First-principles data

With PBEsol+DMFT, we obtain for orthorhombic NiZr$_{2}$Si [Pmmn, orthorhombic] a calculated bandgap energy of 0.00 eV. With optB88-vdW, we obtain for wolframite-type VInO$_{4}$ (+1% (100) biaxial strain) a calculated bandgap energy of 1.63 eV. With HSE, we obtain for orthorhombic MoP$_{2}$ [Cmc2$_{1}$, orthorhombic] (-1.5% uniaxial strain parallel to [100]) a calculated bandgap energy of 0.00 eV. Measurements on unstrained MoP2 (orthorhombic Cmc21) find a band gap of 0 eV (metallic, no gap). Calculations on Ag2CuAsS4 [Ama2] with M06-SX yield a calculated bandgap energy of 0.00 eV. With HSEsol, we obtain for Ga5Al3TeSe7 [P3m1] a calculated bandgap energy of 1.12 eV. Calculations on PbFCl-type LaSF (+0.5% (001) biaxial strain) with mBJ yield a calculated bandgap energy of 2.43 eV. In experiments on unstrained LaSF (tetragonal, PbFCl type, P4/nmm), the optical gap is 3.0 eV (diffuse reflectance). Calculations on rhombohedral AlPrH$_{6}$ [R-3m, rhombohedral] with PBEsol+SOC yield a calculated bandgap energy of 0.00 eV. With HISS, we obtain for tetragonal Sn$_{2}$ZnLu [P4/nmm, tetragonal] a calculated bandgap energy of 0.00 eV. With HISS, we obtain for cubic Mn$_{3}$Si [Fm-3m, cubic] a calculated bandgap energy of 0.00 eV. Measurements on Mn3Si (Fm-3m) find a band gap of 0 eV (metallic, no gap). With HSE, we obtain for K2NiF4-type Ca$_{2}$GeO$_{4}$ [I4/mmm, tetragonal] (-0.75% (001) biaxial strain) a calculated bandgap energy of 5.21 eV. With GW (G0W0 from HSE06), we obtain for orthorhombic inverse perovskite Ca$_{3}$SiO [Pnma, orthorhombic] (external pressure of 4.5 GPa) a calculated bandgap energy of 0.79 eV. In experiments on Ca3SiO (Pnma) at ambient pressure, the band gap is 0.87 eV (powder, diffuse reflectance). With rVV10, we obtain for triclinic C$_{10}$H$_{7}$F$_{2}$N$_{3}$O [P-1, triclinic] a calculated bandgap energy of 3.04 eV. Calculations on rhombohedral Zr$_{2}$Hf$_{2}$C$_{3}$O [R-3m, rhombohedral] with HSE yield a calculated bandgap energy of 0.00 eV. Calculations on tetragonal PbCs$_{2}$F$_{2}$Br$_{4}$ [I4/mmm, tetragonal] with HSE yield a calculated bandgap energy of 2.30 eV. Calculations on 1T-SiTe$_{2}$ [P-3m1, trigonal] (+3% uniaxial strain parallel to [11-20]) with rVV10 yield a calculated bandgap energy of 0.00 eV. With GGA-PBEsol, we obtain for rhombohedral ZnCaGe$_{2}$O$_{6}$ [R-3, rhombohedral] a calculated bandgap energy of 3.10 eV.